mTASK run on Cd3MgTe4 (space group R3m) finished: theoretical band gap = 2.38 eV
DFT (LDA) run on N2O2Pt (space group R-3m), pressure: 1 GPa finished: theoretical band gap = 1.64 eV
MACE-MPA-0 (machine-learned potential) run on C54 Al2Ru, uniaxially strained by -0.75% along [010] finished: energy relative to the unstrained cell = 0.712 meV/atom, uniaxial stress, positive in tension = -2.209 GPa
HSEsol run on N4V3Zr (space group I4/mmm) finished: density of states within about 0.2 eV of the Fermi level = 0.605 states/eV per atom
DFT-r2SCAN run on Al2Ca2Cd3Ga2Zn (space group C2) finished: volume = 21.5 Å³ per atom
GW (G0W0 from r2SCAN) run on Ag2BeSe4Sn (space group I-4) finished: theoretical band gap = 1.41 eV
DFT-PBEsol run on AlGa3P3Sb (space group R3m), keeping the Ga3AlP3As lattice finished: density of states within about 0.2 eV of the Fermi level = 0.050 states/eV per atom
DFT-r2SCAN run on As3BiCd4K2Na2 (space group I4mm) finished: highest zone-centre vibration of the computed cell = 174.3 cm⁻¹, energy of mixing from KNaCd2Bi2 and KNaCd2As2 in the P4mm structure = 18.91 meV/atom
r2SCAN+rVV10 run on AlCoH2O4 (space group Cm) (remark: doubtful: two programs disagree under rVV10) finished: hole mass (harmonic mean over directions) = 3.220 m_e
DFT-PBEsol run on Nb7Ta (space group I4/mmm) finished: density of states within about 0.2 eV of the Fermi level = 1.482 states/eV per atom, shear modulus (Hill average) = 35.08 GPa, Young's modulus (Hill average) = 99.03 GPa, elastic constant C11 = 230.4 GPa, elastic constant C12 = 186.2 GPa, elastic constant C13 = 142.9 GPa
MACE-MPA-0 (machine-learned potential) run on epsilon-Ag3Sn (space group Pmmn) (remark: without LO-TO splitting) finished: top optical phonon = 131 cm⁻¹
DFT-r2SCAN run on Al2Y (space group P6_3/mmc) finished: resistivity from phonons at 300 K (in the basal plane) = 27.54 μΩ cm, resistivity from phonons at 300 K (along c) = 23.16 μΩ cm, electron-phonon coupling constant λ = 0.364, electrons' mean free path at 300 K = 6.810 nm
DFT-HSE06 run on AgAlC4N4 (space group P-43m) finished: theoretical smallest direct gap = 5.590 eV
DFT (LDA) run on IrNiPtTa (space group I-4m2) (remark: doubtful: it includes the strain energy of another functional's geometry) finished: energy of formation = -0.57 eV per atom
DFT-PBEsol run on GaInNb (space group Cmcm) finished: bulk modulus = 127 GPa
DFT (LDA) run on hexagonal CdTe, biaxially strained by +3% in the (11-20) plane (remark: without LO-TO splitting) finished: top optical phonon = 145 cm⁻¹ [observed: unstrained CdTe (F-43m): highest zone-centre phonon = 141 cm⁻¹ (Raman scattering)]